DFT results

## K2AgCoF6 (space group Fm-3m, no. 225), +1% biaxial strain in (001), no Poisson relaxation
PET-OMat-S (machine-learned potential) results
strain energy: 1.115 meV/atom
average in-plane stress (σxx + σyy)/2 (tensile > 0): 1.138 GPa

## M'-type YTaO4, -2.4% biaxial strain in (001), no Poisson relaxation
DFT-PBE results
mean NN distance: 1.976 angstrom
shortest Ta nearest-neighbour distance: 1.874 angstrom
distance from Ta to its farthest first-shell neighbor: 2.226 angstrom

## 3R-MoS2, ε_[11-20] = +3.6%, uniaxial
DFT (LDA) results
volume: 17.1 A^3/atom
lab value: unstrained MoS2 (R3m): volume 17.73 Å³/atom (diffraction)

## TaN (space group P6_3/mmc, no. 194), in the unit cell of MoN
PET-OMat-S (machine-learned potential) results
Hill shear modulus: 260.0 GPa
aggregate Young's modulus Y (VRH): 657.2 GPa
elastic modulus C11: 745.9 GPa
elastic modulus C12: 300.0 GPa
elastic modulus C13: 290.9 GPa
elastic modulus C33: 941.0 GPa
lab value: unstrained TaN (ε, P-62m): Young's modulus 575.65 GPa (293 K)

## LiLaNb2O7 (space group I-4m2, no. 119)
DFT-PBEsol results
electron band mass: 0.50 mₑ

## SrBaHf2O6 (space group P4/mmm, no. 123), (110) plane strained biaxially by +1.6%
PBE0@PBE results
calculated direct band gap: 6.175 eV

## Hf2ZrTiSi4 (space group Pm, no. 6)
PET-OMAD-S (machine-learned potential) results
remark: without LO-TO splitting
ω_max(Γ): 412 cm-1

## FeAl (space group Pm-3m), +1.2% biaxial strain in the (001) plane
MEAM (force field) results
volume: 12.5 A^3/atom
lab value: unstrained FeAl (Pm-3m): volume 12.32 Å³/atom (diffraction)

## cubic SbNa3 (space group Fm-3m)
SCAN results
calculated band gap: 1.01 eV
lab value: SbNa3 (hexagonal, Na3As type, P63/mmc): band gap 1.1 eV (n-type)

## ScMgGe (space group P6_3/mmc, no. 194)
rSCAN results
density of states within about 0.2 eV of the Fermi energy: 0.378 states/eV per atom

## Y2InGaSe6 (space group P-6m2, no. 187), pressurized to 6 GPa
DFT-PBEsol results
volume: 24.8 A^3/atom

## fluorite-type PtSn2 (space group Fm-3m)
DFT-PBE results
bulk modulus: 92 GPa

## TaTi2ReS8 (space group P2/m, no. 10)
DFT (LDA) results
density of states within about 0.4 eV of the Fermi energy: 0.505 states/eV per atom

## NbWS2Se2, sheet
GFN1-xTB (tight binding) results
density of states within about 0.2 eV of the Fermi energy: 0.701 states/eV per atom

## Zr3Se5S, 2D sheet
DFT-PBE results
ionization potential (IP): 5.72 eV

## Rb4CdMn3F12 (space group Cmmm)
PBE+U results
magnetization M: 0.25 Bohr magnetons per atom